{"formula": "Pt4Au", "sg": "C2/m", "xc": "TM", "volume [Å^3/atom]": 15.4}
{"formula": "TiVO4", "sg": "Pmma", "xc": "PBEsol", "volume [Å^3/atom]": 10.9}
{"formula": "Mo2WPt6Cu2Ni", "sg": "Amm2", "xc": "r²SCAN", "volume [Å^3/atom]": 14.2}
{"formula": "LaScO3", "sg": "P-6m2", "lab value": "LaScO3 (Pnma): volume 13.31 Å³/atom (diffraction)", "xc": "MACE-MPA-0 (machine-learned potential)", "volume [Å^3/atom]": 18.9}
{"formula": "phi-AgIn2", "sg": "I4/mcm", "lab value": "volume 22.17 Å³/atom (diffraction)", "xc": "LDA", "volume [Å^3/atom]": 21.0}
{"formula": "CaNi2P4", "sg": "Fddd", "xc": "SevenNet-0 (machine-learned potential)", "volume [Å^3/atom]": 16.5}
{"formula": "Ac2Cd2AsPO2", "sg": "Imma", "xc": "SevenNet-0 (machine-learned potential)", "volume [Å^3/atom]": 21.9}
{"formula": "ordered Mo0.5W1.5S3", "sg": "Pm", "xc": "SevenNet-l3i5 (machine-learned potential)", "volume [Å^3/atom]": 16.6}
{"formula": "ordered Sn0.25Ge0.75S1.5Se0.25Te0.25", "sg": "R3m", "xc": "r²SCAN", "volume [Å^3/atom]": 22.2}
{"formula": "La8AsP3Se4", "sg": "C2", "xc": "r²SCAN", "volume [Å^3/atom]": 28.4}
{"formula": "Ca3V2O8", "sg": "C2/m", "xc": "PET-OMat-S (machine-learned potential)", "volume [Å^3/atom]": 13.7}
{"formula": "RbK2TiCl6", "sg": "R-3", "xc": "PBEsol", "volume [Å^3/atom]": 30.2}